First-principles data

| crystal | space group | case | experimental value | theory | remark | result |
|---|---|---|---|---|---|---|
| rock-salt lead monoselenide | - | -2.4% uniaxial strain along [111] | - | r2SCAN | - | energy relative to the unstrained structure 2.559 meV atom⁻¹; uniaxial stress (tension positive) -1.130 GPa |
| AuSO<sub>4</sub> (gold(II) sulfate) | I-4 | - | - | MACE-MPA-0 (machine-learned potential) | without LO-TO splitting | highest optical phonon frequency at Γ 914 cm^-1 |
| Zn<sub>2</sub>HgCdMg<sub>2</sub>Te<sub>6</sub> | P2 | +2.4% biaxial strain in the (001) plane | - | PBEsol | - | V/N 28.9 Å³/atom |
| ThSrF<sub>6</sub> | Fm-3m | - | - | r2SCAN+D3(BJ) | - | total (electronic + ionic) dielectric constant 5.0 |
| Ruddlesden–Popper Ti<sub>2</sub>Sr<sub>3</sub>O<sub>7</sub> | - | +0.8% biaxial strain in the (001) plane | unstrained Ti2Sr3O7 (I4/mmm): band gap 3.44 eV (powder, 295 K, diffuse reflectance) | AK13 | - | theoretical E<sub>g</sub> 2.35 eV |
| CoWMo6 | C2/m | - | - | PET-OMat-S (machine-learned potential) | not the ground state | Debye characteristic temperature from elastic data 405.1 K |
| RbNaCdSnS4 | I-4 | - | - | SCAN | - | formation energy -0.98 eV per atom |
| ordered Al<sub>2</sub>Se<sub>1.5</sub>S<sub>1.5</sub> | Cm | - | - | GW (G0W0 from r2SCAN) | - | theoretical lowest direct bandgap 2.787 eV |